Formula & Space group & System & Theory & Result & experiment \\
\hline
CaGaH$_{5}$ & P2$_{1}$, #4 & - & HSE06 hybrid DFT & lowest optical phonon frequency at Γ (imaginary shown as negative) 65.36 cm-1 & - \\
V$_{4}$NiGa & Cmmm, #65 & with the lattice vectors of V$_{4}$AuGa & AM05 & DOS within ~0.2 eV of E$_{F}$ 1.657 states/eV per atom & - \\
Ca$_{6}$ZrSe$_{8}$ & Fm$\bar{3}$m, #225 & under biaxial strain of -2.25% in the (001) plane & DD-r²SCANH & theoretical lowest direct band-gap energy E$_{dir}$ 3.042 eV & - \\
PdGeTe & Pmn21 & - & HISS+SOC & atomic volume 21.3 Å3/atom & - \\
CsRbCaCl$_{4}$ & I4mm, #107 & under biaxial strain of -1.2% in the (001) plane & HSE06 hybrid DFT & theoretical band gap 6.36 eV & - \\
CaHfO$_{3}$ & R3c, #161 & - & PBEsol0 & theoretical lowest direct band-gap energy E$_{dir}$ 7.139 eV & - \\
wurtzite CdTe & P63mc & +4.5% shear strain between [11-20] and [1-100] & TASK & theoretical band gap 1.86 eV & CdTe (P63mc): band gap 1.47 eV (film, UV-Vis absorption) \\
AcScSO$_{6}$ & P312, #149 & - & DFT (PBEsol) & CBM effective mass 0.54 m_e & - \\